Computed values

Experimentally, LuPO4 (I41/amd) has a thermal conductivity of 11.97 W/(m K) (polycrystal, 98% dense, 293 K, from thermal diffusivity and specific heat). We ran PET-OMat-S (machine-learned potential) on zircon-type LuPO4 [I41/amd] and found that its lattice thermal conductivity (κ_xx + κ_yy + κ_zz)/3 at room temperature is 11.44 W/mK, its κ_L perpendicular to c at room temperature is 9.811 W/mK, its lattice thermal conductivity parallel to c (300 K) is 14.69 W/mK and its mean phonon thermal conductivity κ_ph at room temperature, excluding phonon-isotope scattering is 11.46 W/mK.

We ran r²SCAN on rhombohedral ScZnAlO4 [R3m] and found that its lattice thermal conductivity (κ_xx + κ_yy + κ_zz)/3 at room temperature is 19.56 W/mK, its κ_L perpendicular to c at room temperature is 23.16 W/mK, its lattice thermal conductivity parallel to c (300 K) is 12.36 W/mK and its mean phonon thermal conductivity κ_ph at room temperature, excluding phonon-isotope scattering is 19.99 W/mK.

When cubic Al4N3P [P-43m] (at 16 GPa) is calculated with GGA-PBEsol (remark: doubtful: two programs disagree under PBEsol), the lattice thermal conductivity (κ_xx + κ_yy + κ_zz)/3 at room temperature is 80.34 W/mK and the mean phonon thermal conductivity κ_ph at room temperature, excluding phonon-isotope scattering is 80.37 W/mK.

We ran r²SCAN on hexagonal Mg3ZnO4 [P-6m2] (+1% [11-20] uniaxial strain) and found that its lattice thermal conductivity (κ_xx + κ_yy + κ_zz)/3 at room temperature is 29.46 W/mK, its κ_L perpendicular to c at room temperature is 27.54 W/mK, its lattice thermal conductivity parallel to c (300 K) is 33.30 W/mK and its mean phonon thermal conductivity κ_ph at room temperature, excluding phonon-isotope scattering is 30.71 W/mK.

When AlB2As3 [Imm2] is calculated with PET-OMAD-S (machine-learned potential), the lattice thermal conductivity (κ_xx + κ_yy + κ_zz)/3 at room temperature is 103.0 W/mK and the mean phonon thermal conductivity κ_ph at room temperature, excluding phonon-isotope scattering is 104.2 W/mK.

We ran r²SCAN on orthorhombic CdHg2S2Se [Cmc21] (remark: doubtful) and found that its lattice thermal conductivity (κ_xx + κ_yy + κ_zz)/3 at room temperature is 0.637 W/mK and its mean phonon thermal conductivity κ_ph at room temperature, excluding phonon-isotope scattering is 0.639 W/mK.

When hexagonal KLuO2 [P63/mmc] is calculated with r²SCAN, the lattice thermal conductivity (κ_xx + κ_yy + κ_zz)/3 at room temperature is 11.43 W/mK, the κ_L perpendicular to c at room temperature is 14.81 W/mK, the lattice thermal conductivity parallel to c (300 K) is 4.688 W/mK and the mean phonon thermal conductivity κ_ph at room temperature, excluding phonon-isotope scattering is 11.52 W/mK.

When trigonal GeSi5C6 [P3m1] is calculated with PET-OMat-S (machine-learned potential), the lattice thermal conductivity (κ_xx + κ_yy + κ_zz)/3 at room temperature is 187.4 W/mK, the κ_L perpendicular to c at room temperature is 231.5 W/mK, the lattice thermal conductivity parallel to c (300 K) is 99.32 W/mK and the mean phonon thermal conductivity κ_ph at room temperature, excluding phonon-isotope scattering is 235.6 W/mK.

As measured, HgTe (F-43m) has a thermal conductivity of 2.5 W/(m K) (300 K). We ran GGA-PBEsol on coloradoite (HgTe) (remark: doubtful) and found that its lattice thermal conductivity (κ_xx + κ_yy + κ_zz)/3 at room temperature is 2.189 W/mK and its mean phonon thermal conductivity κ_ph at room temperature, excluding phonon-isotope scattering is 2.199 W/mK.

When rhombohedral In5Ga3As8 [R3m] is calculated with PET-OMAD-S (machine-learned potential), the lattice thermal conductivity (κ_xx + κ_yy + κ_zz)/3 at room temperature is 10.73 W/mK, the κ_L perpendicular to c at room temperature is 11.75 W/mK, the lattice thermal conductivity parallel to c (300 K) is 8.703 W/mK and the mean phonon thermal conductivity κ_ph at room temperature, excluding phonon-isotope scattering is 10.78 W/mK.

We ran PET-OMAD-S (machine-learned potential) on tetragonal Al5P4Sb [I-4] ((001) biaxial strain, ε = -3%) and found that its lattice thermal conductivity (κ_xx + κ_yy + κ_zz)/3 at room temperature is 23.59 W/mK, its κ_L perpendicular to c at room temperature is 23.89 W/mK, its lattice thermal conductivity parallel to c (300 K) is 22.98 W/mK and its mean phonon thermal conductivity κ_ph at room temperature, excluding phonon-isotope scattering is 23.83 W/mK.

Experiment gives LuVO4 (I41/amd) a thermal conductivity of 7.5 W/(m K) (single crystal, along a, undoped, approximate literature average) and a thermal conductivity of 8 W/(m K) (single crystal, along c, undoped, approximate literature average). We ran PET-OMAD-S (machine-learned potential) on scheelite LuVO4 and found that its lattice thermal conductivity (κ_xx + κ_yy + κ_zz)/3 at room temperature is 1.772 W/mK, its κ_L perpendicular to c at room temperature is 1.929 W/mK, its lattice thermal conductivity parallel to c (300 K) is 1.459 W/mK and its mean phonon thermal conductivity κ_ph at room temperature, excluding phonon-isotope scattering is 1.773 W/mK.

In experiments on MgTiO3 (R-3), the thermal conductivity is 7.53 W/(m K) (commercial dielectric ceramic grade). When LiNbO3-type MgTiO3 is calculated with r²SCAN, the lattice thermal conductivity (κ_xx + κ_yy + κ_zz)/3 at room temperature is 13.18 W/mK, the κ_L perpendicular to c at room temperature is 13.18 W/mK, the lattice thermal conductivity parallel to c (300 K) is 13.18 W/mK and the mean phonon thermal conductivity κ_ph at room temperature, excluding phonon-isotope scattering is 13.34 W/mK.

We ran PET-OMat-S (machine-learned potential) on rhombohedral Mg3ZnSe4 [R-3m] (at 2.5 GPa) and found that its lattice thermal conductivity (κ_xx + κ_yy + κ_zz)/3 at room temperature is 1.528 W/mK, its κ_L perpendicular to c at room temperature is 1.549 W/mK, its lattice thermal conductivity parallel to c (300 K) is 1.485 W/mK and its mean phonon thermal conductivity κ_ph at room temperature, excluding phonon-isotope scattering is 1.541 W/mK.

Experiment gives AlN (wurtzite, P63mc) a thermal conductivity of 180 W/(m K) (ceramic). When AlN [Fm-3m] is calculated with GGA-PBEsol, the lattice thermal conductivity (κ_xx + κ_yy + κ_zz)/3 at room temperature is 76.43 W/mK and the mean phonon thermal conductivity κ_ph at room temperature, excluding phonon-isotope scattering is 76.50 W/mK.

When tetragonal Mg6ZnO7 [I4/mmm] ((110) biaxial strain, ε = +2.4%) is calculated with PET-OMAD-S (machine-learned potential), the lattice thermal conductivity (κ_xx + κ_yy + κ_zz)/3 at room temperature is 13.14 W/mK, the κ_L perpendicular to c at room temperature is 15.90 W/mK and the mean phonon thermal conductivity κ_ph at room temperature, excluding phonon-isotope scattering is 13.60 W/mK.

We ran GGA-PBEsol on ScAsO4 [Cmmm] (remark: doubtful: two programs disagree under PBEsol) and found that its lattice thermal conductivity (κ_xx + κ_yy + κ_zz)/3 at room temperature is 20.75 W/mK and its mean phonon thermal conductivity κ_ph at room temperature, excluding phonon-isotope scattering is 20.76 W/mK.

We ran r²SCAN on CdHgZn2Se4 [P-42m] (remark: doubtful) and found that its lattice thermal conductivity (κ_xx + κ_yy + κ_zz)/3 at room temperature is 2.301 W/mK, its κ_L perpendicular to c at room temperature is 2.505 W/mK, its lattice thermal conductivity parallel to c (300 K) is 1.892 W/mK and its mean phonon thermal conductivity κ_ph at room temperature, excluding phonon-isotope scattering is 2.329 W/mK.

When BeSe [P-3m1] is calculated with rev-vdW-DF2 (remark: doubtful: two programs disagree under rev-vdW-DF2), the lattice thermal conductivity (κ_xx + κ_yy + κ_zz)/3 at room temperature is 35.11 W/mK, the κ_L perpendicular to c at room temperature is 51.41 W/mK and the mean phonon thermal conductivity κ_ph at room temperature, excluding phonon-isotope scattering is 40.38 W/mK.

In experiments on C (Fd-3m), the thermal conductivity is 2000 W/(m K) (diamond). We ran r²SCAN on cubic diamond (C) and found that its lattice thermal conductivity (κ_xx + κ_yy + κ_zz)/3 at room temperature is 2335 W/mK and its mean phonon thermal conductivity κ_ph at room temperature, excluding phonon-isotope scattering is 3356 W/mK.

When orthorhombic BeZn2O3 [Cmc21] is calculated with r²SCAN, the lattice thermal conductivity (κ_xx + κ_yy + κ_zz)/3 at room temperature is 20.35 W/mK and the mean phonon thermal conductivity κ_ph at room temperature, excluding phonon-isotope scattering is 21.61 W/mK.

In the lab, ZnSe (F-43m) shows a thermal conductivity of 18 W/(m K) (polycrystal, CVD), a thermal conductivity of 19 W/(m K) (300 K) and a thermal conductivity of 18 W/(m K) (300 K, CVD material). We ran GGA-PBEsol on wurtzite ZnSe and found that its lattice thermal conductivity (κ_xx + κ_yy + κ_zz)/3 at room temperature is 17.28 W/mK, its κ_L perpendicular to c at room temperature is 17.08 W/mK, its lattice thermal conductivity parallel to c (300 K) is 17.69 W/mK and its mean phonon thermal conductivity κ_ph at room temperature, excluding phonon-isotope scattering is 18.06 W/mK.

When rhombohedral GaScO3 [R3c] is calculated with PET-MAD-S 1.6 (machine-learned potential), the lattice thermal conductivity (κ_xx + κ_yy + κ_zz)/3 at room temperature is 9.285 W/mK, the κ_L perpendicular to c at room temperature is 9.185 W/mK, the lattice thermal conductivity parallel to c (300 K) is 9.486 W/mK and the mean phonon thermal conductivity κ_ph at room temperature, excluding phonon-isotope scattering is 9.319 W/mK.

When ScAuSn (F-43m) is measured, the thermal conductivity is 11 W/(m K) (polycrystal, 295 K, less the electrons' part, flash diffusivity with Dulong-Petit heat capacity). We ran PET-OMat-S (machine-learned potential) on half-Heusler ScAuSn [F-43m] and found that its lattice thermal conductivity (κ_xx + κ_yy + κ_zz)/3 at room temperature is 8.084 W/mK and its mean phonon thermal conductivity κ_ph at room temperature, excluding phonon-isotope scattering is 8.141 W/mK.

In the lab, CdS (P63mc) shows a thermal conductivity of 0.2 W/(cm K) (300 K), a thermal conductivity of 14 W/(m K) (greenockite, in the basal plane) and a thermal conductivity of 16 W/(m K) (greenockite, along c). When wurtzite CdS is calculated with PET-MAD-S 1.6 (machine-learned potential), the lattice thermal conductivity (κ_xx + κ_yy + κ_zz)/3 at room temperature is 12.54 W/mK, the κ_L perpendicular to c at room temperature is 12.42 W/mK, the lattice thermal conductivity parallel to c (300 K) is 12.77 W/mK and the mean phonon thermal conductivity κ_ph at room temperature, excluding phonon-isotope scattering is 13.13 W/mK.

We ran PET-MAD-S 1.6+D3(BJ) (machine-learned potential) on chalcopyrite ZnSiN2 (at 1.5 GPa) and found that its lattice thermal conductivity (κ_xx + κ_yy + κ_zz)/3 at room temperature is 56.98 W/mK, its κ_L perpendicular to c at room temperature is 56.23 W/mK, its lattice thermal conductivity parallel to c (300 K) is 58.50 W/mK and its mean phonon thermal conductivity κ_ph at room temperature, excluding phonon-isotope scattering is 60.87 W/mK.

When BP (F-43m) is measured, the thermal conductivity is 490 W/(m K) (295 K, time-domain thermoreflectance) and the thermal conductivity is 490 W/(m K). When BP (zincblende, F-43m) is measured, the thermal conductivity is 4.6 W/(cm K). When wurtzite BP is calculated with GGA-PBEsol, the lattice thermal conductivity (κ_xx + κ_yy + κ_zz)/3 at room temperature is 437.7 W/mK, the κ_L perpendicular to c at room temperature is 465.6 W/mK, the lattice thermal conductivity parallel to c (300 K) is 382.0 W/mK and the mean phonon thermal conductivity κ_ph at room temperature, excluding phonon-isotope scattering is 478.0 W/mK.

We ran PET-MAD-S 1.6 (machine-learned potential) on tetragonal SiSe2 [I-42d] and found that its lattice thermal conductivity (κ_xx + κ_yy + κ_zz)/3 at room temperature is 6.564 W/mK, its κ_L perpendicular to c at room temperature is 5.934 W/mK, its lattice thermal conductivity parallel to c (300 K) is 7.825 W/mK and its mean phonon thermal conductivity κ_ph at room temperature, excluding phonon-isotope scattering is 6.878 W/mK.

We ran r²SCAN on rhombohedral Cd3HgTe4 [R3m] (remark: doubtful) and found that its lattice thermal conductivity (κ_xx + κ_yy + κ_zz)/3 at room temperature is 1.780 W/mK, its lattice thermal conductivity parallel to c (300 K) is 1.369 W/mK and its mean phonon thermal conductivity κ_ph at room temperature, excluding phonon-isotope scattering is 1.796 W/mK.

We ran PET-OMat-S+D3(BJ) (machine-learned potential) on cubic MgTe [F-43m] and found that its lattice thermal conductivity (κ_xx + κ_yy + κ_zz)/3 at room temperature is 8.656 W/mK and its mean phonon thermal conductivity κ_ph at room temperature, excluding phonon-isotope scattering is 8.919 W/mK.

When Sr3CaF8 [Pm-3m] is calculated with GGA-PBEsol, the lattice thermal conductivity (κ_xx + κ_yy + κ_zz)/3 at room temperature is 4.413 W/mK and the mean phonon thermal conductivity κ_ph at room temperature, excluding phonon-isotope scattering is 4.418 W/mK.

In the lab, MgO (Fm-3m) shows a thermal conductivity of 40 W/(m K) (ceramic, 293 K, dense). In the lab, MgO (cubic, Fm-3m) shows a thermal conductivity of 36 W/(m K) and a thermal conductivity of 37.7 W/(m K) (311 K). When wurtzite MgO [P63mc] is calculated with GGA-PBEsol, the lattice thermal conductivity (κ_xx + κ_yy + κ_zz)/3 at room temperature is 95.62 W/mK, the κ_L perpendicular to c at room temperature is 86.41 W/mK, the lattice thermal conductivity parallel to c (300 K) is 114.1 W/mK and the mean phonon thermal conductivity κ_ph at room temperature, excluding phonon-isotope scattering is 105.0 W/mK.